At the PET-MAD-S 1.6 (machine-learned potential) level, F2 H1 Na3 (C2/m) shows a lowest optical phonon at the zone centre (negative if imaginary) of 146.7 cm⁻¹. According to optB88-vdW, the neutral yttrium vacancy in xenotime yttrium phosphate (I4₁/amd) (36 atoms per supercell) has a net spin moment of the cell of 3 μB and a largest spin moment on one atom of 0.370 μB. At the PBE+D3(BJ) level, a sheet of NiPS3 (C2/m) (1 layer) (remark: not the ground state) shows a work function of 5.15 eV. According to PBEsol, the (010) surface of In2SbBi (P21/m) (9.7 Å film) has a mean distance to the nearest neighbour of 3.022 Å, a distance between the film's outermost nuclei of 7.190 Å and a shortest distance between two atoms of 2.971 Å. According to PBEsol, the (010) facet of tantala (Cmmm) (13.1 Å thick) (remark: doubtful: it includes the strain energy of another functional's geometry) has a surface energy of 0.84 J/m2. At the PET-OMat-S (machine-learned potential) level, the (010) facet of Ge1 Nb1 Si1 Ti1 (Cm) (7.2 Å thick) shows a surface energy of 1.58 J/m2. At the vdW-DF level, Ca1 Mn4 Se8 Zn1 (F-43m) (remark: not the ground state) shows a density of states within about 0.4 eV of the Fermi level of 0.483 states/eV per atom, a spin polarisation near the Fermi level of 71.68 % and a largest spin moment on one atom of 3.793 μB. According to PBE, the neutral cadmium vacancy in Sr2PbO4-type cadmium stannate (28 atoms per supercell) has a mean outward shift of the defect site's first shell of neighbours of 0.152 Å and a largest shift of a host atom of 0.816 Å. At the r2SCAN level, TaNb3C4 (R-3m) (remark: doubtful: it includes the strain energy of another functional's geometry) shows an energy of formation of -0.70 eV/atom. According to HSE06, the neutral sulfur vacancy (next to 3 Cr and 1 Cu) in Al1 Cr4 Cu1 S8 (F-43m) (28 atoms per supercell) has a calculated widest gap near the Fermi level of 0.735 eV, a calculated gap between filled and empty levels of 0.361 eV, a net spin moment of the cell of 26 μB and a largest spin moment on one atom of 3.605 μB. According to PBE, the (001) facet of As2 Ba1 Ni2 (C2/m) (3.9 Å thick) has a work function of 4.36 eV. At the PBE level, the (110) facet of Au1 Pd1 (P4/nmm) (8.1 Å thick) shows a work function of 5.22 eV. At the LDA level, C2 Mo1 Si1 (P6₃mc) (remark: doubtful: it includes the strain energy of another functional's geometry) shows an energy of formation of 0.30 eV/atom. According to PBE+D3(BJ), a freestanding sheet of P1 S3 Zn1 (C2/m) (1 ML) has an energy of formation of -0.45 eV/atom. At the BLYP level, N3 Sc2 Ti1 (Immm) (remark: doubtful: it includes the strain energy of another functional's geometry) shows an energy of formation of -2.11 eV/atom. At the PBEsol level, La4 N1 P3 (Pm-3m) shows a calculated band gap of 0.00 eV. According to MACE-MPA-0 (machine-learned potential), a neutral Cr-on-W antisite in WCr2Si6 (C222) (36-atom cell, from the pure elements) has a defect formation energy of -0.03 eV. According to r2SCAN, Y2Pd2Pb (P4/mbm) has a lattice constant a of 7.785 Å and a lattice constant c of 3.714 Å. As measured, it has a = 7.726, c = 3.678 Å (diffraction). At the HSE06@PBE level, the (010) facet of orthorhombic bismuth trifluoride (7.2 Å thick) shows an electron affinity of 3.53 eV. According to BLYP, Pb substituting for Li in ferroelectric LiTaO3 (R3c) (1 in 8) (remark: doubtful) has a net spin moment of the cell of 0.024 μB and a largest spin moment on one atom of 0.005 μB. At the PBEsol level, the neutral aluminum vacancy (3-fold site) in Al2 C1 S1 (R3m) (-2% biaxial strain in the (0001) plane of the ordered structure, 28-atom supercell, referenced to the pure elements) (remark: doubtful: it includes the strain energy of another functional's geometry) shows a defect formation energy of 6.13 eV. At the PBE level, Si3CGe2 (P3m1) (remark: doubtful: it includes the strain energy of another functional's geometry) shows an energy of formation of 0.35 eV/atom. At the r2SCAN+rVV10 level, Al2 Ga3 In1 Sb6 (Cm) (remark: doubtful: the cells may differ in a second way, such as a distortion that only some of them made, so their differences needn't come from the stated change) shows a density of states within about 0.4 eV of the Fermi level of 0.361 states/eV per atom. According to PBE+D3(BJ), Zn substituting for In (site 3 of 4) in In2SeS (P3m1) (1 in 16) (remark: doubtful: the moment doesn't fit the electron count, so bands are partly filled on this k-mesh) has a net spin moment of the cell of 0.556 μB and a largest spin moment on one atom of 0.031 μB.